DFT-PBEsol run on cubic rubidium calcium trifluoride finished: lattice parameter a = 4.437 Å; vs observed: a = 4.452 Å (cubic perovskite, X-ray powder diffraction)
revPBE run on KIn(TeO3)2 (Pnma) finished: lattice parameter a = 13.934 Å, lattice parameter b = 5.946 Å, cell parameter along the c axis = 8.973 Å; vs observed: a = 13.304, b = 5.834, c = 8.251 Å (298 K, diffraction, on the paper's own axes)
r²SCANh run on β-ruthenium tetraphosphide (P-1, no. 2) finished: lattice parameter a = 4.718 Å, lattice parameter b = 7.151 Å, cell parameter along the c axis = 7.525 Å, unit-cell parameter α = 111.11 deg, ∠(a, c) = 90.38 deg, angle between the a and b axes = 100.50 deg; vs observed: a = 4.713 Å (diffraction, on the paper's own axes)
optB86b-vdW run on rubidium tetrachlorocuprate(II) (Cmce, no. 64) finished: lattice parameter a = 15.687 Å, lattice parameter b = 7.019 Å, cell parameter along the c axis = 7.019 Å; vs observed: a = 15.534, b = 7.197, c = 7.187 Å (diffraction, on the paper's own axes)
AM05 run on CuAg3S2 (I41/amd, no. 141) finished: lattice parameter a = 8.398 Å, cell parameter along the c axis = 11.876 Å; vs observed: a = 8.648, c = 11.788 Å (tetragonal jalpaite, powder, 300 K, diffraction)
DFT-r2SCAN run on K2Mn(SO4)2·2H2O (P-1, no. 2) finished: lattice parameter a = 6.539 Å, lattice parameter b = 7.309 Å, cell parameter along the c axis = 10.680 Å, unit-cell parameter α = 72.75 deg, ∠(a, c) = 74.05 deg, angle between the a and b axes = 69.92 deg
DFT-r2SCAN run on ammonium chloride phase III finished: lattice parameter a = 3.832 Å
rVV10 run on γ-titanium monoaluminide finished: lattice parameter a = 2.822 Å, cell parameter along the c axis = 4.066 Å; vs observed: TiAl (tetragonal P4/mmm): a = 2.831, c = 4.067 Å (phase in multiphase Ta-doped Ti-Al alloy, XRD Rietveld refinement)